First-principles data

Compound	Space group	Case	Method	Computed bandgap [eV]	observed
Rh3Ni3Ru2Al8	#123	P4/mmm order with 83% unlike pairs	LDA	0.00	-
LaPtGaN	#129	-1.2% uniaxial strain along [100]	r²SCAN	0.00	-
RuPd3Ge4	#6	+1% biaxial strain in the (001) plane	TASK	0.00	-
SrCa7Ni4	#1	+4.5% biaxial strain in the (100) plane	HSE06	0.00	-
NiPtBi3	#11	-	r²SCAN	0.00	-
LiInPb2O6	#162	-	HSEsol	0.77	-
bcc Ar	#229	at 4 GPa	HISS	11.76	Ar (Fm-3m) at ambient pressure: band gap = 14.15 eV
Ru3Ir4Co	#38	+3% uniaxial strain along [100]	PBEsol	0.00	-
La2PbI2	#166	+0.5% biaxial strain in the (001) plane	HSE06+D3	0.67	-
LuNiGa5	#123	-	LDA	0.00	-
CuGe2As3	#9	at 1 GPa	HSE06	0.21	-
Cu2CdGeTe4	#82	-4.5% biaxial strain in the (001) plane, other dimensions held	HSEsol	0.43	-